Computed values

MgZn2S2Te (space group #156)
functional: GGA-PBEsol
density: 4.144 g/cm³
mean distance to the nearest neighbour: 2.412 Å
lattice constant a: 4.038 Å
lattice constant c: 9.840 Å
mean distance from the Mg site to its 4 nearest neighbours: 2.450 Å

CaGaSnH (space group #156)
functional: GGA-PBEsol
density: 4.863 g/cm³
mean distance to the nearest neighbour: 2.142 Å
lattice constant a: 4.330 Å
lattice constant c: 4.828 Å
mean distance from the Sn site to its 3 nearest neighbours: 2.631 Å
experiment: a = 4.385, c = 4.968 Å (diffraction)

potassium hexafluoroaurate (KAuF6) (space group #166)
functional: GGA-PBEsol
density: 4.714 g/cm³
lattice constant a: 7.660 Å
lattice constant c: 7.280 Å
experiment: a = 7.496, c = 7.315 Å (single crystal, single-crystal X-ray diffraction)

TaTiC (space group #156)
functional: GGA-PBEsol
density: 10.15 g/cm³
mean distance to the nearest neighbour: 2.135 Å
lattice constant a: 3.053 Å
lattice constant c: 4.881 Å
mean distance from the Ti site to its 3 nearest neighbours: 2.120 Å

ordered Sc0.5In0.5N (space group #123)
functional: GGA-PBEsol
density: 6.529 g/cm³
mean distance to the nearest neighbour: 2.277 Å
mean distance from Sc to its 6 nearest neighbours: 2.286 Å
mean distance from In to its 6 nearest neighbours: 2.286 Å

AgNi2Sn (space group #225)
functional: r²SCAN
density: 9.938 g/cm³
mean distance to the nearest neighbour: 2.653 Å
lattice constant a: 6.126 Å
mean distance from the Ag site to its 8 nearest neighbours: 2.653 Å

HfAu2Al (space group #225)
functional: GGA-PBEsol
density: 14.29 g/cm³
mean distance to the nearest neighbour: 2.828 Å
lattice constant a: 6.532 Å
mean distance from the Hf site to its 8 nearest neighbours: 2.828 Å
experiment: a = 6.55 Å (Cu2AlMn type, from two-phase alloy of this nominal composition, X-ray powder diffraction)

carbon (C) (space group #227), -0.8% biaxial strain parallel to (001)
functional: GGA-PBEsol
density: 3.613 g/cm³
mean distance to the nearest neighbour: 1.531 Å
shortest distance from C to its first shell of neighbours: 1.531 Å
longest distance from C to its first shell of neighbours: 1.531 Å
strain normal to the (001) plane: 0.212 %
experiment: unstrained C (cubic, Fd-3m): density 3.51 g/cm³

face-centered cubic palladium, +1.5% biaxial strain parallel to (001)
functional: GGA-PBEsol
density: 12.08 g/cm³
mean distance to the nearest neighbour: 2.729 Å
shortest distance from Pd to its first shell of neighbours: 2.729 Å
longest distance from Pd to its first shell of neighbours: 2.781 Å
strain normal to the (001) plane: -2.365 %
experiment: unstrained Pd (Fm-3m): density 12 g/cm³ (near STP)

SrMg2Bi2 (space group P-3m1)
functional: GGA-PBEsol
density: 5.867 g/cm³
mean distance to the nearest neighbour: 3.026 Å
lattice constant a: 4.792 Å
lattice constant c: 7.889 Å
mean distance from the Sr site to its 6 nearest neighbours: 3.400 Å

SnSi5 (space group #119)
functional: GGA-PBEsol
density: 3.240 g/cm³
mean distance to the nearest neighbour: 2.404 Å
lattice constant a: 3.966 Å
lattice constant c: 16.89 Å
mean distance from the Sn site to its 4 nearest neighbours: 2.545 Å

rock-salt calcium sulfide
functional: GGA-PBEsol
density: 2.672 g/cm³
mean distance to the nearest neighbour: 2.820 Å
lattice constant a: 5.639 Å
mean distance from the Ca site to its 6 nearest neighbours: 2.820 Å
experiment: density 2.59 g/cm³ (oldhamite, calculated from X-ray cell), a = 5.68 Å (NaCl type, 298 K)

SrIr2 (space group Fd-3m), +1.5% biaxial strain in the (001) plane
functional: GGA-PBEsol
density: 13.88 g/cm³
mean distance to the nearest neighbour: 2.844 Å
shortest distance from Ir to its first shell of neighbours: 2.699 Å
longest distance from Ir to its first shell of neighbours: 2.742 Å
strain normal to the (001) plane: -1.643 %

spinel cadmium aluminate
functional: GGA-PBEsol
density: 5.174 g/cm³
mean distance to the nearest neighbour: 1.968 Å
lattice constant a: 8.394 Å
mean distance from the Cd site to its 4 nearest neighbours: 2.109 Å

ceria (CeO2) (space group #225), -0.75% biaxial strain parallel to (001)
functional: r²SCAN
density: 7.196 g/cm³
mean distance to the nearest neighbour: 2.345 Å
shortest distance from O to its first shell of neighbours: 2.345 Å
longest distance from O to its first shell of neighbours: 2.345 Å
strain normal to the (001) plane: 0.446 %
experiment: unstrained CeO2 (cubic, Fm-3m): density 7.13 g/cm³ (polycrystal, 294 K)

vacancy-ordered double perovskite cesium hexachlorotungstate(IV)
functional: r²SCAN
density: 4.036 g/cm³
mean distance to the nearest neighbour: 2.661 Å
lattice constant a: 10.29 Å
mean distance from the W site to its 6 nearest neighbours: 2.380 Å
experiment: a = 10.326 Å (synchrotron powder X-ray diffraction)

fluoroperovskite cesium calcium fluoride
functional: GGA-PBEsol
density: 4.197 g/cm³
mean distance to the nearest neighbour: 2.435 Å
lattice constant a: 4.498 Å
mean distance from the Ca site to its 6 nearest neighbours: 2.249 Å
experiment: a = 4.522 Å (perovskite, cubic or pseudocubic perovskite cell)

Rb4IBr3 (space group Pm-3m)
functional: GGA-PBEsol
density: 3.465 g/cm³
mean distance to the nearest neighbour: 3.488 Å
lattice constant a: 6.976 Å
mean distance from I to its 6 nearest neighbours: 3.488 Å
mean distance from Br to its 6 nearest neighbours: 3.488 Å

NiRu (space group #166)
functional: GGA-PBEsol
density: 11.02 g/cm³
mean distance to the nearest neighbour: 2.556 Å
lattice constant a: 2.589 Å
lattice constant c: 12.44 Å
mean distance from the Ru site to its 12 nearest neighbours: 2.572 Å

CaGa (space group #63)
functional: GGA-PBEsol
density: 3.677 g/cm³
mean distance to the nearest neighbour: 2.885 Å
lattice constant a: 3.949 Å
lattice constant b: 11.47 Å
experiment: a = 4.193, b = 11.447, c = 4.385 Å (diffraction, on the paper's own axes)

purple plague (AuAl2) (space group Fm-3m), +2% biaxial strain in the (001) plane
functional: GGA-PBEsol
density: 7.585 g/cm³
mean distance to the nearest neighbour: 2.614 Å
shortest distance from Al to its first shell of neighbours: 2.614 Å
longest distance from Al to its first shell of neighbours: 2.614 Å
strain normal to the (001) plane: -2.365 %
experiment: unstrained AuAl2 (C1, Fm-3m): density 7.5 g/cm³

hcp yttrium (space group #194)
functional: GGA-PBEsol
density: 4.736 g/cm³
mean distance to the nearest neighbour: 3.471 Å
lattice constant a: 3.598 Å
lattice constant c: 5.562 Å
mean distance from the Y site to its 12 nearest neighbours: 3.534 Å
experiment: density 4.478 g/cm³ (hcp, 298 K), a = 3.67 Å (hcp, 298 K)

sodium arsenide (Na3As) (space group #194)
functional: GGA-PBEsol
density: 2.423 g/cm³
mean distance to the nearest neighbour: 2.935 Å
lattice constant a: 5.038 Å
lattice constant c: 8.973 Å
mean distance from the Na site to its first shell of neighbours: 3.204 Å
experiment: density 2.328 g/cm³ (hexagonal), a = 5.098, c = 9 Å (AsNa3 type (hP8))

NbTiN2 (space group #160)
functional: GGA-PBEsol
density: 5.634 g/cm³
mean distance to the nearest neighbour: 1.984 Å
lattice constant a: 3.253 Å
lattice constant c: 16.28 Å
mean distance from the Nb site to its 4 nearest neighbours: 2.049 Å